According to GGA-PBEsol, Sn2HfSiO8 in C2/m (remark: without LO-TO splitting) has a highest zone-center phonon frequency of 786 cm⁻¹. According to PET-OMAD-S (machine-learned potential), Ti2TaNbCu8 in C2/m (+2% biaxial strain in the (010) plane, other dimensions held) (remark: without LO-TO splitting) has a highest zone-center phonon frequency of 295 cm⁻¹. According to rev-vdW-DF2, tetragonal PtS (-1.5% [100] uniaxial strain, lateral dimensions fixed) (remark: without LO-TO splitting) has a highest zone-center phonon frequency of 471 cm⁻¹. At the HSE level, CsKSbF6 in P3m1 (remark: without LO-TO splitting) shows a highest zone-center phonon frequency of 505 cm⁻¹. At the r²SCAN level, Al2Mn3Ti6Tl in Cmmm (remark: without LO-TO splitting) shows a highest zone-center phonon frequency of 347 cm⁻¹. At the PET-OMat-S (machine-learned potential) level, Ca4Co in Pm-3m (remark: without LO-TO splitting) shows a highest zone-center phonon frequency of 203 cm⁻¹. At the r2SCAN+D3(BJ) level, CdI6Pb2 in P-31m (P = 1.5 GPa) (remark: without LO-TO splitting) shows a highest zone-center phonon frequency of 126 cm⁻¹. Measurements on YVO4 (I41/a) find a highest zone-centre phonon of 828 cm⁻¹ (Raman scattering). According to r²SCAN, scheelite-type YVO4 in I41/a (remark: without LO-TO splitting) has a highest zone-center phonon frequency of 847 cm⁻¹. According to SevenNet-0 (machine-learned potential), Ba2ZnCd in Fm-3m (remark: without LO-TO splitting) has a highest zone-center phonon frequency of 61 cm⁻¹. According to r²SCAN, SrB2C2 in I4/mcm (remark: without LO-TO splitting) has a highest zone-center phonon frequency of 1247 cm⁻¹. At the GGA-PBEsol level, In2GaP3 in I-4m2 (at 2 GPa) (remark: without LO-TO splitting) shows a highest zone-center phonon frequency of 352 cm⁻¹. According to SevenNet-l3i5 (machine-learned potential), PRhRu in F-43m (remark: without LO-TO splitting) has a highest zone-center phonon frequency of 226 cm⁻¹.